Simulation summary

## rhombohedral ordered GeSe0.5S0.5 (space group R3m), at 300 K
r²SCAN+rVV10 results
lattice thermal conductivity: 1.8 W/(m K)
isotopically pure lattice thermal conductivity: 1.8 W/(m K)
lattice thermal conductivity in 100 nm grains: 1.5 W/(m K)
lattice thermal diffusivity: 1.2 mm²/s
isochoric heat capacity: 1.57 MJ/(m³ K)
heat capacity weighted anharmonic linewidth percent of frequency: 5.9

## β-HfMo2O8 (space group C2/c), at 300 K
r²SCAN results
lattice thermal conductivity (a): 2.6 W/(m K)
lattice thermal conductivity (b): 1.9 W/(m K)
lattice thermal conductivity (c): 2.6 W/(m K)

## Ba7Sn(BO3)6 (space group R-3), at 300 K
r²SCAN results
lattice thermal conductivity: 1.2 W/(m K)
isotopically pure lattice thermal conductivity: 1.2 W/(m K)
lattice thermal conductivity in 100 nm grains: 1.0 W/(m K)
lattice thermal diffusivity: 0.62 mm²/s
isochoric heat capacity: 1.94 MJ/(m³ K)
heat capacity weighted anharmonic linewidth percent of frequency: 3.3

## monoclinic As2 O7 Zr1 (space group C2/c), at 300 K
r²SCAN results
lattice thermal conductivity (a): 5.3 W/(m K)
lattice thermal conductivity (b): 3.6 W/(m K)
lattice thermal conductivity (c): 5.8 W/(m K)

## orthorhombic Ag1 Al1 S1 Se1 (space group I212121), at 300 K
r²SCAN results
lattice thermal conductivity (a): 0.70 W/(m K)
lattice thermal conductivity (b): 0.76 W/(m K)
lattice thermal conductivity (c): 0.64 W/(m K)

## rhombohedral Mg2 S8 V1 Y3 (space group R-3m), at 300 K
r²SCAN results
lattice thermal conductivity (a): 5.6 W/(m K)
lattice thermal conductivity (b): 5.6 W/(m K)
lattice thermal conductivity (c): 5.2 W/(m K)

## monoclinic Al1 In1 Te3 (space group Cc), at 300 K
r²SCAN+rVV10 results
lattice thermal conductivity: 2.4 W/(m K)
isotopically pure lattice thermal conductivity: 2.4 W/(m K)
lattice thermal conductivity in 100 nm grains: 1.4 W/(m K)
lattice thermal diffusivity: 2.0 mm²/s
isochoric heat capacity: 1.16 MJ/(m³ K)
heat capacity weighted anharmonic linewidth percent of frequency: 1.1

## tetragonal Al1 Co1 Ga1 O4 (space group P4122), at 300 K
r²SCAN+U results
lattice thermal conductivity: 20 W/(m K)
isotopically pure lattice thermal conductivity: 20 W/(m K)
lattice thermal conductivity in 100 nm grains: 8.2 W/(m K)
lattice thermal diffusivity: 6.6 mm²/s
isochoric heat capacity: 2.99 MJ/(m³ K)
heat capacity weighted anharmonic linewidth percent of frequency: 1.2

## orthorhombic Al4 Ra1 S7 (space group Pmn21), at 600 K
r²SCAN results
lattice thermal conductivity (a): 0.66 W/(m K)
lattice thermal conductivity (b): 0.87 W/(m K)
lattice thermal conductivity (c): 1.1 W/(m K)

## O3-type NaCrS2, at 600 K
r²SCAN results
lattice thermal conductivity: 4.2 W/(m K)
isotopically pure lattice thermal conductivity: 4.3 W/(m K)
lattice thermal conductivity in 100 nm grains: 3.7 W/(m K)
lattice thermal diffusivity: 1.9 mm²/s
isochoric heat capacity: 2.26 MJ/(m³ K)
heat capacity weighted anharmonic linewidth percent of frequency: 2.7

## hexagonal Al1 Ca3 Na3 Sb4 (space group P63mc), at 300 K
r²SCAN+rVV10 results
lattice thermal conductivity (a): 0.92 W/(m K)
lattice thermal conductivity (b): 0.92 W/(m K)
lattice thermal conductivity (c): 1.0 W/(m K)

## In2AlN3 (space group Cmc21), at 600 K
r²SCAN results
lattice thermal conductivity (a): 18 W/(m K)
lattice thermal conductivity (b): 20 W/(m K)
lattice thermal conductivity (c): 21 W/(m K)

## coesite (SiO2), at 600 K
r²SCAN results
lattice thermal conductivity (a): 4.6 W/(m K)
lattice thermal conductivity (b): 3.6 W/(m K)
lattice thermal conductivity (c): 4.6 W/(m K)

## β-Zr2N2S, at 600 K
r²SCAN results
lattice thermal conductivity (a): 11 W/(m K)
lattice thermal conductivity (b): 11 W/(m K)
lattice thermal conductivity (c): 5.5 W/(m K)

## BiRhS (space group P213), at 600 K
r²SCAN results
lattice thermal conductivity: 10 W/(m K)
isotopically pure lattice thermal conductivity: 10 W/(m K)
lattice thermal conductivity in 100 nm grains: 4.3 W/(m K)
lattice thermal diffusivity: 5.0 mm²/s
isochoric heat capacity: 2.06 MJ/(m³ K)
heat capacity weighted anharmonic linewidth percent of frequency: 1.3

## monoclinic Si1 Te2 (space group P21/c), at 300 K
r²SCAN+rVV10 results
lattice thermal conductivity: 1.4 W/(m K)
isotopically pure lattice thermal conductivity: 1.4 W/(m K)
lattice thermal conductivity in 100 nm grains: 1.1 W/(m K)
lattice thermal diffusivity: 1.2 mm²/s
isochoric heat capacity: 1.13 MJ/(m³ K)
heat capacity weighted anharmonic linewidth percent of frequency: 0.96

## GaCrTeO6 (space group P42nm), at 300 K
r²SCAN+U results
lattice thermal conductivity (a): 26 W/(m K)
lattice thermal conductivity (b): 26 W/(m K)
lattice thermal conductivity (c): 29 W/(m K)

## PtS2 (space group R-3m), at 300 K
r²SCAN+rVV10 results
lattice thermal conductivity: 110 W/(m K)
isotopically pure lattice thermal conductivity: 110 W/(m K)
lattice thermal conductivity in 100 nm grains: 29 W/(m K)
lattice thermal diffusivity: 60 mm²/s
isochoric heat capacity: 1.83 MJ/(m³ K)
heat capacity weighted anharmonic linewidth percent of frequency: 0.23
observed: PtS2 (P-3m1): thermal conductivity = 85.6 W/(m K) (film, 4 nm, in the basal plane, 295 K, optothermal Raman)

## cubic Co1 Mn1 Si1 Ti1 (space group F-43m), at 300 K
r²SCAN results
lattice thermal conductivity: 56 W/(m K)
isotopically pure lattice thermal conductivity: 62 W/(m K)
lattice thermal conductivity in 100 nm grains: 35 W/(m K)
lattice thermal diffusivity: 18 mm²/s
isochoric heat capacity: 3.09 MJ/(m³ K)
heat capacity weighted anharmonic linewidth percent of frequency: 0.19

## cubic Al1 Hf1 Ir1 Ru1 (space group F-43m), at 300 K
r²SCAN results
lattice thermal conductivity: 20 W/(m K)
isotopically pure lattice thermal conductivity: 20 W/(m K)
lattice thermal conductivity in 100 nm grains: 10 W/(m K)
lattice thermal diffusivity: 7.9 mm²/s
isochoric heat capacity: 2.51 MJ/(m³ K)
heat capacity weighted anharmonic linewidth percent of frequency: 0.39

## melilite-type Sr2ZnSi2O7, at 300 K
r²SCAN results
lattice thermal conductivity (a): 2.5 W/(m K)
lattice thermal conductivity (b): 2.5 W/(m K)
lattice thermal conductivity (c): 2.1 W/(m K)

## KCrSe2 (space group R-3m), at 300 K
r²SCAN results
lattice thermal conductivity: 6.6 W/(m K)
isotopically pure lattice thermal conductivity: 6.9 W/(m K)
lattice thermal conductivity in 100 nm grains: 5.3 W/(m K)
lattice thermal diffusivity: 4.0 mm²/s
isochoric heat capacity: 1.67 MJ/(m³ K)
heat capacity weighted anharmonic linewidth percent of frequency: 1.0

## triclinic Cr1 Li1 Mo2 O8 (space group P-1), at 300 K
r²SCAN+U results
lattice thermal conductivity (a): 1.9 W/(m K)
lattice thermal conductivity (b): 1.9 W/(m K)
lattice thermal conductivity (c): 1.7 W/(m K)

## rhombohedral Mn1 O8 Se2 Sr1 (space group R-3), at 300 K
r²SCAN+U results
lattice thermal conductivity: 1.0 W/(m K)
isotopically pure lattice thermal conductivity: 1.0 W/(m K)
lattice thermal conductivity in 100 nm grains: 0.99 W/(m K)
lattice thermal diffusivity: 0.44 mm²/s
isochoric heat capacity: 2.35 MJ/(m³ K)
heat capacity weighted anharmonic linewidth percent of frequency: 8.0